DFT results

Ni4Pd5 (Immm, No. 71), -1% axial strain in the [100] direction
functional: SevenNet-0 (machine-learned potential)
mean atomic volume: 13 Å3/atom

tungsten(V) oxytrichloride (C2/m, No. 12)
functional: rev-vdW-DF2
mean atomic volume: 22 Å3/atom

CaK2Br4 (I4/mmm, No. 139)
functional: MS-B86bl
mean atomic volume: 41 Å3/atom

W4CrSc (Cm, No. 8), at a pressure of 1.5 GPa
functional: DFT-PBEsol
density of states N(E) averaged over approximately EF ± 0.2 eV: 0.709 states/eV per atom

VTiHfS6 (P312, No. 149)
functional: sX-LDA
total magnetic moment per atom: 0.2 μB/atom

CoIrHfSc (F-43m, No. 216), (110) biaxial strain, ε∥ = +2%, ε⊥ = 0
functional: vdW-DF
density of states N(E) averaged over approximately EF ± 0.2 eV: 0.579 states/eV per atom
⟨vF⟩: 3.678 10⁵ m/s
spin polarisation in the vicinity of the Fermi level: 16.69 %
largest single-site spin moment (m_max): 0.953 Bohr magnetons

Mg4Au3 (I4/mmm, No. 139), +2.4% biaxial strain parallel to (110)
functional: PET-OMat-S (machine-learned potential)
mean atomic volume: 20 Å3/atom

ZnCa (Pm-3m, No. 221)
functional: DFT-PBEsol
bulk elastic modulus: 38 GPa

A-type lanthanum(III) oxide, [11-20], [1-100] shear strain component = +5.4%
functional: r2SCANh
calculated lowest direct band-gap energy E_dir: 5.213 eV
strain energy per atom: 6.531 meV/atom
tangential stress: 2.397 GPa
measured: La2O3 (C-form, Ia-3): optical gap = 5.6 eV (film, onset of strong absorption, UV absorption edge)

C10H11NTe (P-1, No. 2)
functional: r2SCAN+D3(BJ)
lattice constant a: 7.459 Å
lattice parameter b: 8.421 Å
c-axis length: 9.082 Å
density ρ: 1.890 g/cm³
average distance from each atom to its closest neighbor: 1.170 Å
shortest bond length from C to its first coordination sphere: 1.070 Å
measured: a = 7.886, b = 8.385, c = 9.336 Å (single crystal, 294 K, single-crystal X-ray diffraction, on the paper's own axes)

CoIn8 (P-62m), +0.75% biaxial strain in the (0001) plane
functional: DFT-r2SCAN
remark: doubtful
strain energy per atom: 0.461 meV/atom

Cu6AlSn (P-6m2)
functional: SevenNet-l3i5 (machine-learned potential)
elastic constant C44: 28.93 GPa
Poisson's ratio (Voigt–Reuss–Hill average): 0.392
longitudinal sound velocity vl (polycrystalline): 4.411 km/s
polycrystalline shear wave velocity: 1.862 km/s
θD from elastic constants: 263.7 K

chromium phosphorus tetrasulfide, two-dimensional (2D) nanosheet
functional: DFT-r2SCAN
ionization potential: 6.1 eV

oxygen (C2/m, No. 12), at a pressure of 3 GPa
functional: r2SCAN+D3(BJ)
lattice constant a: 7.914 Å
lattice parameter b: 5.705 Å
c-axis length: 3.934 Å
density ρ: 2.636 g/cm³
average distance from each atom to its closest neighbor: 1.220 Å
shortest bond length from O to its first coordination sphere: 1.219 Å
measured: O2 (solid, Pm-3n) at ambient pressure: density = 1.359 g/cm³ (solid at melting point)

Pb5Mg2Se2Te5 (R3m)
functional: DFT-r2SCAN
effective mass of electrons: 0.24 mₑ

InV2O6 (C2/m, No. 12)
functional: DFT-r2SCAN
mean atomic volume: 11 Å3/atom

Sc6AsN5 (P31m)
functional: DFT-PBEsol
effective mass of electrons: 1.11 mₑ

SnMoZrS6 (P3m1, No. 156)
functional: rev-vdW-DF2
E_f: -0.9 eV/atom

R-phase BFO, [0001], [11-20] shear strain component = +3.6%
functional: DFT-PBEsol
reciprocal of the direction-averaged inverse hole effective mass: 2.660 mₑ
largest single-site spin moment (m_max): 3.515 Bohr magnetons
strain energy per atom: 1.772 meV/atom
tangential stress: 1.296 GPa
measured: unstrained BiFeO3 (R3c): ordered moment = 3.8 μB (for Fe, approximate)

NiNbTiSi3 (Amm2, No. 38)
functional: MACE-MPA-0 (machine-learned potential)
wavenumber of the lowest-lying optical phonon at the Brillouin zone centre (negative if imaginary): 109.4 cm-1

BiLuBa2O6 (P4/mmm, No. 123), P4/mmm ordered phase, 33% dissimilar pairs
functional: AM05
density of states N(E) averaged over approximately EF ± 0.4 eV: 0.191 states/eV per atom

Pd2Co9Fe (P3m1, No. 156), fixed FeCo9Ni2 cell
functional: DFT (LDA)
total magnetic moment per atom: 1.3 μB/atom

Al3Rh4Sc (R-3m, No. 166), fixed ScRh4Ga3 cell
functional: DFT-r2SCAN
calculated band gap Eg: 0.0 eV

InCoMn2 (F-43m, No. 216)
functional: DFT (LDA)
remark: doubtful
density of states N(E) averaged over approximately EF ± 0.2 eV: 0.496 states/eV per atom
⟨vF⟩: 1.680 10⁵ m/s
spin polarisation in the vicinity of the Fermi level: 37.48 %
largest single-site spin moment (m_max): 2.824 Bohr magnetons

beta-lead(IV) oxide (P4_2/mnm, No. 136), +1% biaxial strain parallel to (001)
functional: DFT-r2SCAN
lattice strain perpendicular to the (001) planes: -0.849 %

Cu2Pd5Sb (I4/mmm, No. 139)
functional: DFT-PBEsol
bulk elastic modulus: 183 GPa

Ni3ZrGe2Si2 (Pm, No. 6)
functional: DFT (LDA)
density of states N(E) averaged over approximately EF ± 0.2 eV: 0.394 states/eV per atom

SnCuNa2Cl6 (R3, No. 146)
functional: MACE-MPA-0 (machine-learned potential)
mean atomic volume: 25 Å3/atom

SnInAu2 (R3m, No. 160)
functional: DFT (LDA)
density of states N(E) averaged over approximately EF ± 0.2 eV: 0.399 states/eV per atom
⟨vF⟩: 10.06 10⁵ m/s

Zn2MoTi3 (Cmmm, No. 65)
functional: DFT-r2SCAN
mean atomic volume: 15 Å3/atom

Zn2CuRu (Fm-3m, No. 225)
functional: DFT-r2SCAN
density ρ: 9.475 g/cm³
average distance from each atom to its closest neighbor: 2.562 Å
lattice constant a: 5.916 Å
shortest Ru–X distance (X any atom): 2.562 Å

niobium subnitride (I4_1/amd, No. 141), fixed Mo2N cell
functional: DFT-HSE06
density of states N(E) averaged over approximately EF ± 0.2 eV: 0.303 states/eV per atom